| Crystal | Space group | experimental value | Theory | Volume [Å³ per atom] |
|---|---|---|---|---|
| Nd10OSe14 | I41/acd | volume 25.10 Å³/atom (293 K, diffraction) | r2SCAN+D4 | 25.5 |
| GdVO4 | I41/amd | volume 13.63 Å³/atom (diffraction) | B3LYP | 14.1 |
| antigorite (Mg<sub>48</sub>Si<sub>34</sub>O<sub>147</sub>H<sub>62</sub>) | - | - | r2SCAN | 10.0 |
| chalcopyrite cadmium germanium diarsenide | I-42d, No. 122 | - | PBE0 | 25.2 |
| MnP-type NiSi | Pnma | volume 12.09 Å³/atom (diffraction) | r2SCAN | 11.9 |
| Fe<sub>2</sub>VSn intermetallic | Fm-3m, No. 225 | volume 13.23 Å³/atom (diffraction) | RPBE | 14.0 |
| SCOC | I4/mmm, No. 139 | volume 17.63 Å³/atom (diffraction) | PBE0 | 17.9 |
| L12 ScAl3 | Pm-3m | - | revPBE+D3 | 16.3 |
| tetragonal BaTiO3 | P4mm | volume 12.81 Å³/atom (298 K, diffraction) | PBE+D3 | 12.9 |
| KSbSe<sub>2</sub> | P-1, No. 2 | volume 30.48 Å³/atom (diffraction) | revPBE+D3 | 29.2 |
| thallium gallium ditelluride | I4/mcm, No. 140 | volume 30.48 Å³/atom (diffraction) | revPBE+D3 | 29.4 |
| α-Ti | P63/mmc | volume 17.64 Å³/atom (diffraction) | r2SCAN0 | 17.1 |